Computed values

crystal  space group  case  functional  remark  V/N [Å³/atom]  expt.
AgGa₂NaTe₄  I4̄, no. 82  -  HSE06  -  32.6  -
AlB₂N₃  P4̄m2, no. 115  under 1.5 GPa  r²SCAN  -  7.2  -
C₃HfTa₂V  R3m, no. 160  -  HSE06  -  12.0  -
GaN₄Sc₃  I4/mmm, no. 139  under 5 GPa  PET-OMat-S+D3(BJ) (machine-learned potential)  -  10.7  -
Ge₂Pd₂PtRu  P4̄m2, no. 115  -  vdW-DF3-opt1  -  15.6  -
PbS₅Sr₄  I4/m, no. 87  -  LDA  -  25.7  -
Ir₃Ru  Imm2, no. 44  -  r²SCAN  -  14.1  -
CdRb₂Sb₂Zn  P6̄m2, no. 187  -  PET-MAD-S 1.6+D3(BJ) (machine-learned potential)  -  34.3  -
Ca₂SSe  P4/mmm, no. 123  -  LDA  -  23.0  -
GeHf₂  I4/mcm, no. 140  -  HSE06  -  19.3  -
L12 Pd₃V  -  -  SCAN+rVV10  not the ground state  14.2  Pd3V (I4/mmm): volume = 14.34 Å³/atom (diffraction)
CaO₄Sr₃  Pm3̄m, no. 221  uniaxially strained by -0.5% along [001]  mBEEF  -  16.7  -
Ca₂N₂Se  C2/c, no. 15  -  PET-MAD-S 1.6 (machine-learned potential)  -  18.8  -
AsGa₄P₂Sb  P3m1, no. 156  uniaxially strained by +1% along [11̄00]  PET-OMat-S (machine-learned potential)  -  23.9  -
Ca₂LaO₆Ta  C2/m, no. 12  -  LDA  -  13.7  -
Fe₅Pt  Cmmm, no. 65  -  HSE06  -  13.1  -
BiIn₂Te  R3̄m, no. 166  -  r²SCAN  -  30.4  -
As₃Ga₅N₂  R3m, no. 160  -  r²SCAN-L  -  18.1  -
SrSnO3  Imma  -  rigid-ion Morse (force field)  -  13.4  SrSnO3 (Pnma): volume = 13.13 Å³/atom (diffraction)
RhAl3  P63/mmc  -  PBEsol  -  15.1  -
Al₂Ru₄TiW  P4/mmm, no. 123  -  LAK  -  14.4  -
AsMnRu₂  Fm3̄m, no. 225  -  PBEsol  -  13.2  -
BiMg₂SbSr  P3m1, no. 156  -  WC  -  30.6  -
Al₄AsInN₄  R3m, no. 160  -  PET-OMat-S (machine-learned potential)  -  13.7  -
Al₅Sr₂Zn₃  P4̄m2, no. 115  -  PBEsol  -  20.5  -
CaGeN  P4/nmm, no. 129  -  PBEsol  -  15.6  -
ilmenite CdO₃Sn  R3̄, no. 148  uniaxially strained by +0.75% along [112̄0]  HSE06  -  13.0  -
Al₂Co₅  R3̄m, no. 166  -  HSE06  doubtful  12.2  -
GaSiSr  Pmmm, no. 47  -  HSE06  -  24.0  -
Ca3Ag2Zn  Cmmm  -  PBEsol  -  23.9  -
KTaO3  Cmmm  -  r²SCAN  -  13.4  KTaO3 (Pm-3m): volume = 12.69 Å³/atom (298 K, diffraction)
Sr2CdSb2  Cmc21  +0.5% uniaxial strain along [001]  AM05  -  33.1  -